First-principles data

HfTeSe (C2/m), +1.5% biaxial strain in the (100) plane / r²SCAN+D3(BJ) (remark: without LO-TO splitting) / highest zone-center phonon frequency 200 cm⁻¹
rock-salt SrSe, -1.2% biaxial strain in the (001) plane / GGA-PBEsol / volume 29.1 Å³ per atom [expt.: unstrained SrSe (Fm-3m): volume = 30.23 Å³/atom (diffraction)]
Mg₂Sr₂BaAs₄ (C2/m) / GGA-PBEsol / shear modulus (Hill average) 29.31 GPa / Young's modulus (Hill average) 72.43 GPa / highest zone-centre vibration of the computed cell 278.6 cm⁻¹ / energy of mixing from Ba3Mg2As4 and Sr3Mg2As4 in the C2/m structure 18.93 meV/atom / Poisson's ratio (Hill average) 0.236 / longitudinal speed of sound in a polycrystal 4.322 km/s
Mo₄CoNb (Cmm2) / HISS / volume 14.8 Å³ per atom
YSc3Al4Pb4 (Cm), on the lattice of YSc3Al4Ge4 / GGA-PBEsol / density of states within about 0.4 eV of the Fermi level 0.351 states/eV per atom
PdNO₂Br₆ (Cmmm), at 1.5 GPa / GGA-PBEsol / calculated band gap 0.00 eV
Sn₂Sc₆N (Fm3̄m) / LAK / volume 20.8 Å³ per atom
GaAl₆N₃As₄ (R3m) / optB88-vdW / density of states within about 0.4 eV of the Fermi level 0.070 states/eV per atom
Ba₄AsBiO (I4mm) / r²SCAN / hole mass (harmonic mean over directions) 0.306 m_e
AlGa₄As₅ (Imm2) / r²SCAN0 / calculated smallest direct gap 2.473 eV [expt.: Al0.2Ga0.8As (alloy, F-43m): band gap = 1.7 eV (film, host layers of quantum well solar cell)]
Mg₂PbS₂Se (Cmc2₁) / OFR2 / hole mass (harmonic mean over directions) 1.364 m_e
Ti2TaPd3Ge3 (Amm2) / PET-OMAD-S (machine-learned potential) / formation energy -0.66 eV per atom
InAgCa₂Te₄ (I4̄2m) / GGA-PBEsol (remark: doubtful) / mean electronic relative permittivity 6.869 / long-wavelength refractive index (mean over directions) 2.621
ZnPdMg (Amm2) / GGA-PBEsol / resistivity at 300 K 8.0 μΩ cm
Al₃Ga₂N₅ (R3m) / SG4 (remark: without LO-TO splitting) / highest zone-center phonon frequency 814 cm⁻¹
K4Na2Li2TeSe3 (Fmm2) / r²SCAN / density 2.835 g/cm³ / mean distance to the nearest neighbour 3.001 Å / lattice constant a 9.442 Å / lattice constant b 9.476 Å / lattice constant c 15.21 Å / mean distance from Te to its 4 nearest neighbours 2.960 Å